First-principles data

Q: What does r²SCAN give for RbGeF$_3$ (R3m, #160)?
A: The volume is 20 A^3/atom.

Task: estimate the r2SCAN+rVV10 result for beryllium pyrophosphate (Be$_2$P$_2$O$_7$) (C2/m, #12).
Answer: volume 13 A^3/atom

Task: estimate the r²SCAN result for Ga$_3$Si$_5$P$_2$ (R$\bar{3}$m, #166).
Answer: volume 21 A^3/atom

Q: What does r2SCAN+rVV10 give for Ra2P2S6 (P-1)?
A: The volume is 26 A^3/atom.

Experiment gives GaHCl2 (C2/c) a volume of 22.85 Å³/atom (143 K, diffraction).
Task: estimate the r2SCAN+D4 result for GaHCl$_2$ (C2/c, #15).
Answer: volume 22 A^3/atom

Task: estimate the r²SCAN result for TaRhGe (Pnma, #62).
Answer: volume 15 A^3/atom

Q: What does r²SCAN give for Sc$_2$Ti$_3$C$_5$ (R$\bar{3}$m, #166)?
A: The volume is 11 A^3/atom.

Task: estimate the r2SCAN+rVV10 result for alpha-ThSi2-type lanthanum digermanide.
Answer: volume 24 A^3/atom

Task: estimate the r²SCAN result for Ca$_3$Ag$_7$Ga$_2$ (C2/m, #12) (without spin polarization).
Answer: volume 21 A^3/atom

Q: What does r2SCAN+rVV10 give for TiV$_4$B$_4$P$_3$ (P$\bar{6}$m2, #187)?
A: The volume is 11 A^3/atom.

Task: estimate the r²SCAN result for K$_2$CuP (Cmcm, #63).
Answer: volume 26 A^3/atom

Q: What does r²SCAN give for NaMgCoH$_6$ (F$\bar{4}$3m, #216)?
A: The volume is 9 A^3/atom.

Q: What does r²SCAN give for Sc$_2$ZnSn (Fm$\bar{3}$m, #225)?
A: The volume is 20 A^3/atom.

Task: estimate the r2SCAN+rVV10 result for KPb$_2$SbTe$_4$ (R3m, #160).
Answer: volume 35 A^3/atom

Q: What does r²SCAN give for YHf2H6 (I4/mmm)?
A: The volume is 10 A^3/atom.

In the lab, YTiGe (P4/nmm) shows a volume of 20.85 Å³/atom (diffraction).
Q: What does r²SCAN give for YTiGe (P4/nmm, #129)?
A: The volume is 21 A^3/atom.

Q: What does r²SCAN give for CsVWO$_6$ (C2, #5)?
A: The volume is 15 A^3/atom.

Task: estimate the r2SCAN+rVV10 result for CeNH (P4/nmm, #129).
Answer: volume 14 A^3/atom

Task: estimate the r2SCAN+rVV10 result for Li$_3$SbTe$_8$ (I4/mmm, #139).
Answer: volume 28 A^3/atom

Task: estimate the r²SCAN result for GaSn7 (P-43m).
Answer: volume 34 A^3/atom

Task: estimate the r²SCAN result for AcGaSiH (P3m1, #156).
Answer: volume 19 A^3/atom

Q: What does GGA-PBE give for CaCuBi (P63mc)?
A: The volume is 24 A^3/atom.

Q: What does r²SCAN give for lead chloride iodide (PbICl) (Pnma, #62)?
A: The volume is 33 A^3/atom.

Task: estimate the r²SCAN result for ZnPt(CN)4 (Cccm).
Answer: volume 18 A^3/atom

Task: estimate the r2SCAN+rVV10 result for BaLaSb (I4/mmm, #139).
Answer: volume 38 A^3/atom

Q: What does r²SCAN give for Cd$_2$SiS$_4$ (I$\bar{4}$, #82)?
A: The volume is 23 A^3/atom.

In experiments on PbPdO2 (Imma), the volume is 15.05 Å³/atom (diffraction).
Task: estimate the rev-vdW-DF2 result for lead palladium oxide (PbPdO$_2$) (Imma, #74).
Answer: volume 15 A^3/atom

Q: What does r²SCAN give for ordered BaCd$_{0.5}$Zn$_{0.5}$O$_2$ (Cm, #8)?
A: The volume is 17 A^3/atom.

Experiment gives SrZrO3 (Pnma) a volume of 13.79 Å³/atom (diffraction).
Task: estimate the r2SCAN+rVV10 result for SrZrO3 (Pnma).
Answer: volume 14 A^3/atom

In the lab, BaTiS3 (P63/mmc) shows a volume of 22.92 Å³/atom (diffraction).
Task: estimate the r²SCAN result for BaTiS3 (P63mc).
Answer: volume 23 A^3/atom

Task: estimate the r2SCAN+rVV10 result for Ca2CuCl5 (C2/m).
Answer: volume 27 A^3/atom

Q: What does r2SCAN+rVV10 give for KBa$_2$NH$_2$ (P$\bar{3}$m1, #164)?
A: The volume is 23 A^3/atom.